YAu2 (I4/mmm) by DFT-PBEsol → density of states within about 0.2 eV of the Fermi level 0.361 states/eV per atom, mean Fermi velocity 6.461 10⁵ m/s, shear modulus (Hill average) 42.76 GPa, Young's modulus (Hill average) 114.2 GPa, elastic constant C11 141.4 GPa, elastic constant C12 99.83 GPa
B2 CoAl (Pm-3m), at 12 GPa by DFT-PBEsol → density of states within about 0.2 eV of the Fermi level 0.355 states/eV per atom, mean Fermi velocity 3.141 10⁵ m/s, shear modulus (Hill average) 141.7 GPa, Young's modulus (Hill average) 356.3 GPa, elastic constant C11 374.7 GPa, elastic constant C12 179.9 GPa; vs experiment: CoAl (B2, Pm-3m) at ambient pressure: Young's modulus 294 GPa
NaTiO2 (R-3m), on the lattice of NaScO2 by DFT-PBEsol → density of states within about 0.2 eV of the Fermi level 0.374 states/eV per atom, mean Fermi velocity 1.620 10⁵ m/s, spin polarisation near the Fermi level 91.00 %, largest spin moment on one atom 0.836 μB
AlB2-type VB₂ (P6/mmm) by DFT-PBEsol → density of states within about 0.2 eV of the Fermi level 0.391 states/eV per atom, mean Fermi velocity 5.034 10⁵ m/s, Drude plasma energy (mean over directions) 6.168 eV, Drude plasma energy (in the basal plane) 5.876 eV, Drude plasma energy (along c) 6.715 eV, resistivity times mean free path, ρλ (mean over directions) 7.078 10⁻¹⁶ Ω m²
OsO2 (P42/mnm), +2% biaxial strain in the (001) plane by revPBE → density of states within about 0.2 eV of the Fermi level 0.573 states/eV per atom
TiC₂ (P6/mmm) by DFT-r2SCAN → density of states within about 0.2 eV of the Fermi level 0.262 states/eV per atom, mean Fermi velocity 5.778 10⁵ m/s
Lu (P6₃/mmc), +1% uniaxial strain along [0001] by DFT-r2SCAN → density of states within about 0.2 eV of the Fermi level 1.686 states/eV per atom, mean Fermi velocity 2.992 10⁵ m/s, Drude plasma energy (mean over directions) 4.052 eV, Drude plasma energy (in the basal plane) 3.331 eV, Drude plasma energy (along c) 5.202 eV, resistivity times mean free path, ρλ (mean over directions) 10.06 10⁻¹⁶ Ω m²
Hf₂TiC₃ (Immm) by DFT (LDA) → density of states within about 0.2 eV of the Fermi level 0.147 states/eV per atom
TaW₂ (P3̄m1) by DFT-PBEsol → density of states within about 0.2 eV of the Fermi level 0.425 states/eV per atom, mean Fermi velocity 7.730 10⁵ m/s, Drude plasma energy (mean over directions) 7.414 eV, Drude plasma energy (in the basal plane) 7.411 eV, Drude plasma energy (along c) 7.419 eV, resistivity times mean free path, ρλ (mean over directions) 8.558 10⁻¹⁶ Ω m²
NbTiN2 (P4/nmm), on the lattice of HfTiN2 by DFT-PBEsol → density of states within about 0.2 eV of the Fermi level 0.471 states/eV per atom
In (I4/mmm), +1.5% biaxial strain in the (001) plane by AM05 → density of states within about 0.2 eV of the Fermi level 0.455 states/eV per atom, mean Fermi velocity 15.16 10⁵ m/s, Drude plasma energy (mean over directions) 10.64 eV, Drude plasma energy (in the basal plane) 10.76 eV, Drude plasma energy (along c) 10.41 eV, resistivity times mean free path, ρλ (mean over directions) 7.083 10⁻¹⁶ Ω m²; vs experiment: unstrained In (I4/mmm): plasma energy 10.9 eV (unrestricted Drude plus two-Lorentz fit)
NaAlSi (P4/nmm), +2% biaxial strain in the (001) plane, other dimensions held by PBE+D3(BJ) → density of states within about 0.2 eV of the Fermi level 0.137 states/eV per atom, energy relative to the unstrained cell 5.932 meV/atom, mean in-plane stress, positive in tension 2.311 GPa
CaPd2P2 (I4/mmm) by DFT-PBEsol → density of states within about 0.2 eV of the Fermi level 0.362 states/eV per atom, shear modulus (Hill average) 52.59 GPa, Young's modulus (Hill average) 138.8 GPa, elastic constant C11 198.0 GPa, elastic constant C12 64.74 GPa, elastic constant C13 105.1 GPa
B2 MgY by DFT (LDA) → density of states within about 0.2 eV of the Fermi level 1.214 states/eV per atom, mean Fermi velocity 2.940 10⁵ m/s, Drude plasma energy (mean over directions) 3.641 eV, resistivity times mean free path, ρλ (mean over directions) 12.00 10⁻¹⁶ Ω m²
TiOs (Pm3̄m), on the lattice of HfOs by DFT-r2SCAN → density of states within about 0.2 eV of the Fermi level 0.171 states/eV per atom, Drude plasma energy (mean over directions) 3.036 eV, resistivity times mean free path, ρλ (mean over directions) 34.06 10⁻¹⁶ Ω m²
MnP-type NiSi (Pnma) by DFT (LDA) → density of states within about 0.2 eV of the Fermi level 0.247 states/eV per atom